When NiCu [Pm-3m, No. 221] (lattice parameters set to PdCu values) is calculated with hybrid DFT (HSE06) (remark: without LO-TO splitting), the highest zone-center phonon frequency is 191 cm⁻¹.

When PdAgC2 [P6_3/mmc, No. 194] is calculated with DFT (PBEsol) (remark: without LO-TO splitting), the highest zone-center phonon frequency is 674 cm⁻¹.

We ran DFT (PBEsol) on C15 NbCr2 (remark: without LO-TO splitting) and found that its highest zone-center phonon frequency is 416 cm⁻¹.

We ran DFT (PBEsol) on CeCuGe [P6_3/mmc, No. 194] (remark: without LO-TO splitting) and found that its highest zone-center phonon frequency is 236 cm⁻¹.

When Zr4IrGa [I422, No. 97] is calculated with hybrid DFT (HSE06) (remark: without LO-TO splitting), the highest zone-center phonon frequency is 243 cm⁻¹.

In the lab, CrSi2 (P6222) shows a highest zone-centre phonon of 456 cm⁻¹ (the highest Raman-active mode, at 295 K, by Raman spectroscopy, on a single crystal). When hexagonal CrSi2 (biaxially strained by -1.5% in the (0001) plane) is calculated with DFT (PBEsol) (remark: without LO-TO splitting), the highest zone-center phonon frequency is 495 cm⁻¹.

When VTa4TiC6 [P-3m1, No. 164] is calculated with PET-OMAD-S (machine-learned potential) (remark: without LO-TO splitting), the highest zone-center phonon frequency is 703 cm⁻¹.

When Al3CoNi2 [P4/mmm, No. 123] is calculated with PET-OMat-S (machine-learned potential) (remark: without LO-TO splitting), the highest zone-center phonon frequency is 350 cm⁻¹.

When Tl3Ga3SeS2Te3 [P1, No. 1] (P = 3 GPa) is calculated with rVV10 (remark: without LO-TO splitting), the highest zone-center phonon frequency is 300 cm⁻¹.

When Zr3Hf2NbN6 [P3m1] is calculated with MACE-MPA-0 (machine-learned potential) (remark: without LO-TO splitting), the highest zone-center phonon frequency is 485 cm⁻¹.

When CsNO2 [Amm2, No. 38] is calculated with vdW-DF3-opt2 (remark: without LO-TO splitting), the highest zone-center phonon frequency is 1279 cm⁻¹.

When TiNiAgAl [F-43m, No. 216] (P = 8 GPa) is calculated with DFT (r2SCAN) (remark: without LO-TO splitting), the highest zone-center phonon frequency is 304 cm⁻¹.